First-principles data

Cs4NiPtSe4 (Cm); DFT (PBEsol); mean distance between the Cs site and its first-shell neighbors: 3.627 Å
SnTi2ZrS8 (C2/m), [010], [001] shear strain component = +4.5%; DFT-LDA; density of states within about 0.4 eV of the Fermi energy: 0.228 states/eV per atom; total energy per atom referenced to zero strain: 2.519 meV atom⁻¹; τ_shear: 0.882 GPa
CH6BF4N3 (R3m), under an applied pressure of 2 GPa; HSE06+D3; a: 7.286 Å; c: 7.984 Å; mass density: 1.993 g/cm3; ⟨dNN⟩: 1.158 Å; minimum distance from F to its nearest neighbors: 1.383 Å; maximum distance from F to its first-shell neighbors: 1.405 Å; vs expt.: CH6BF4N3 (R3m) at ambient pressure: a = 7.452, c = 9.105 Å (diffraction)
Co4Pd3Fe2 (C2/m); PET-OMat-S (machine-learned potential) (remark: without LO-TO splitting); ω_max(Γ): 237 cm^-1
C4H8N2O2Se (P-1), -3% uniaxial strain along [010]; PET-MAD-S 1.6+D3(BJ) (machine-learned potential); atomic volume: 9.6 Å^3/atom
cubic SnTe; RPA@r2SCAN; ΔEf: -0.26 eV per atom; vs expt.: formation enthalpy -60.7 kJ/mol (298 K)
CuMn5Ge2 (Amm2), uniaxial strain ∥ [010]: -3%, transverse dimensions constant; MACE-MPA-0 (machine-learned potential); total energy per atom referenced to zero strain: 6.156 meV atom⁻¹; σ_uniaxial (tensile > 0): -5.525 GPa
IrRuZnGa (F-43m); DFT (PBEsol); density of states within about 0.2 eV of the Fermi energy: 0.933 states/eV per atom; mean Fermi speed: 4.344 10⁵ m/s; G_Hill: 98.03 GPa; modulus of elasticity (Hill average): 258.1 GPa; single-crystal elastic constant C11: 319.8 GPa; single-crystal elastic constant C12: 192.3 GPa
MnIr4 (C2/m), under an applied pressure of 8 GPa; DFT (PBEsol); a: 4.627 Å; lattice parameter b: 2.669 Å; c: 10.88 Å; mass density: 20.57 g/cm3; ⟨dNN⟩: 2.599 Å; minimum distance from Mn to its nearest neighbors: 2.552 Å
Fe3Pt2Co5 (P4/mmm); SevenNet-l3i5 (machine-learned potential); bulk modulus B0: 204 GPa
NiPtMo4 (P2/m); r2SCAN meta-GGA; mass density: 12.01 g/cm3; ⟨dNN⟩: 2.605 Å; a: 5.269 Å; lattice parameter b: 4.155 Å; c: 8.227 Å; ∠(a, c) of the conventional cell: 101.8 degrees
C24H15F6O8NS8 (P-1); r2SCAN+D3(BJ); atomic volume: 10.4 Å^3/atom